DFT results

MgZnO2 in Pmn21, (100) surface, 4.9 Å film by HSE06@PBE → calculated direct gap Eg,dir 4.004 eV; vs measured: MgZnO2 (alloy, P63mc): band gap 4.5 eV (film)
WMoS4 in Pmmn, sheet, 1 layer by HSE06@PBE → calculated direct gap Eg,dir 2.374 eV; vs measured: bulk WMoS4 (alloy, P63/mmc): smallest direct gap 1.85 eV (photoluminescence)
disilver sulfide (Ag2S) in Cmcm, no. 63 by DFT (PBEsol) → calculated direct gap Eg,dir 0.969 eV; vs measured: Ag2S (P21/c): band gap 0.9 eV (300 K)
(11-20)-oriented In2AlSb3 surface in P3m1, no. 156, 4.5 Å film by HSE06@PBE → calculated direct gap Eg,dir 1.870 eV
AgBiOTe in P4/nmm, no. 129 by DFT (PBEsol) (remark: doubtful: the gap is so narrow that the bands may be crossed or inverted) → calculated direct gap Eg,dir 0.412 eV
Mo3SSe4Te in Cm, no. 8, ultrathin sheet, 1 layer by r²SCAN+rVV10 → calculated direct gap Eg,dir 1.631 eV
niningerite (magnesium monosulfide), (110)-oriented surface, 20.1 Å film by HSE06@PBE → calculated direct gap Eg,dir 2.809 eV
(110)-oriented Pb2MgSeTe2 surface in I4mm, no. 107, 12.6 Å film by HSE06@PBE → calculated direct gap Eg,dir 1.792 eV
(110)-oriented alpha-caesium chloride surface in Pm-3m, no. 221, 14.4 Å film by revPBE → calculated direct gap Eg,dir 4.428 eV; vs measured: bulk CsCl (Pm-3m): band gap 8.3 eV
orthorhombic germanium(II) selenide by DFT (PBEsol) → calculated direct gap Eg,dir 0.846 eV; vs measured: smallest direct gap 1.15 eV (single crystal, room-temperature absorption)
LuTlAsCl in R3m, no. 160 by HSE06@PBE → calculated direct gap Eg,dir 3.087 eV
CdHg2Zn2Te5 in Cm by HSE06@PBE → calculated direct gap Eg,dir 1.166 eV
Ga3AlAs3Sb in Cm, (010) surface, 6.1 Å film by HSE06@PBE → calculated direct gap Eg,dir 0.972 eV
CaMg2Bi2 in P-3m1, (0001) surface, 7.6 Å film by PBE0@PBE → calculated direct gap Eg,dir 1.909 eV
WSSe in R3m, sheet, 2 layers by PBE+D3(BJ) → calculated direct gap Eg,dir 1.112 eV; vs measured: WSSe (alloy, P63/mmc): optical gap 1.77 eV (1 layer, micro-photoluminescence peak)
Cd2HgS2Se in P3m1, (11-20) surface, 8.5 Å film by GLLB-SC → calculated direct gap Eg,dir 2.270 eV